As measured, unstrained LiPt7 (Fm-3m) has a volume of 14.41 Å³/atom (diffraction). LiPt7 [Fm-3m] (+1.6% uniaxial strain along [110]) was studied in GFN1-xTB (tight binding), where its volume equals 16 Å³/atom. K2WTlF6 [Fm-3m] was studied in rev-vdW-DF2, where its volume equals 20 Å³/atom. In experiments on unstrained Bi2GeTe4 (R-3m), the volume is 29.61 Å³/atom (diffraction). Within rVV10, Bi$_{2}$GeTe$_{4}$ [#160] (under biaxial strain of +3% in the (0001) plane) is found to have a volume of 35 Å³/atom. Within SevenNet-l3i5 (machine-learned potential), Cu$_{3}$LiO$_{2}$ [#166] is found to have a volume of 13 Å³/atom. Within CHGNet 0.3.0 (machine-learned potential), TaNb2VO10 [Pm] (-1% uniaxial strain along [100]) is found to have a volume of 14 Å³/atom. Cl$_{6}$Cs$_{2}$GePb [#225] was studied in PBEsol, where its volume equals 32 Å³/atom. Within PET-OMat-S (machine-learned potential), Mg2CdZn3O6 [P3m1] (+1.2% biaxial strain in the (11-20) plane) is found to have a volume of 11 Å³/atom. In the lab, La2MgO6Ti (P21/c) shows a volume of 12.10 Å³/atom (diffraction). La$_{2}$MgO$_{6}$Ti [#14] was studied in PBEsol, where its volume equals 12 Å³/atom. Li3OCl [Pm-3m] (+1.5% biaxial strain in the (111) plane) was studied in PBE, where its volume equals 12 Å³/atom. In the lab, MnSnO3 (R-3) shows a volume of 12.02 Å³/atom (diffraction). Within PBE, manganese metastannate (MnSnO$_{3}$) [#161] is found to have a volume of 12 Å³/atom. Measurements on unstrained LaPt5 (P6/mmm) find a volume of 18.42 Å³/atom (diffraction). Within PET-OMAD-S (machine-learned potential), LaPt$_{5}$ [#191] (uniaxial strain ε = +1.6% along [1-100]) is found to have a volume of 19 Å³/atom. Within PET-OMat-S (machine-learned potential), Ag$_{4}$In$_{6}$Rb [#187] (at a pressure of 4 GPa) is found to have a volume of 23 Å³/atom. Se$_{7}$Sn$_{3}$TeZn$_{5}$ [#6] was studied in LDA, where its volume equals 26 Å³/atom. Within PBEsol, As$_{2}$GaIn$_{2}$N [#156] is found to have a volume of 22 Å³/atom. Hf3TiB4 [Cmmm] (at 3 GPa) was studied in SevenNet-l3i5 (machine-learned potential), where its volume equals 13 Å³/atom. Ge$_{2}$PbSn [#160] was studied in PET-OMat-S (machine-learned potential), where its volume equals 32 Å³/atom.